Computed values

Cu2MgGeTe4 (I-42m) by the RPA on the volume (on r2SCAN's orbitals) → volume by the RPA 28.38 Å³ per atom
Li4Ge3 (Immm) by the RPA on the volume (on r2SCAN's orbitals) → volume by the RPA 15.11 Å³ per atom
InGeTe (R-3m) by the RPA on the volume (on r2SCAN's orbitals) → volume by the RPA 30.63 Å³ per atom
CsB6 (Pm-3m) by the RPA on the volume (on r2SCAN's orbitals) → volume by the RPA 11.67 Å³ per atom
YRh2 (Fd-3m) by the RPA on the volume (on r2SCAN's orbitals) → volume by the RPA 17.65 Å³ per atom [observed: volume 17.56 Å³/atom (diffraction)]
MoNi9Ga2 (P4/mmm) by the RPA on the volume (on r2SCAN's orbitals) → volume by the RPA 11.55 Å³ per atom
Na2Sc2Sb2O (I4/mmm) by the RPA on the volume (on PBEsol's orbitals) → volume by the RPA 22.29 Å³ per atom
Na3ScCl6 (P21/c) by the RPA on the volume (on PBEsol's orbitals) → volume by the RPA 23.26 Å³ per atom
VMo2O6 (P42/mnm) by the RPA on the volume (on r2SCAN's orbitals) → volume by the RPA 10.90 Å³ per atom
AgPd2Se3 (P-3m1) by the RPA on the volume (on r2SCAN's orbitals) → volume by the RPA 20.17 Å³ per atom
Li6ZnCl8 (Fm-3m) by the RPA on the volume (on r2SCAN's orbitals) → volume by the RPA 17.42 Å³ per atom
K2Al2O(OH)6 (Aea2) by the RPA on the volume (on r2SCAN's orbitals) → volume by the RPA 11.25 Å³ per atom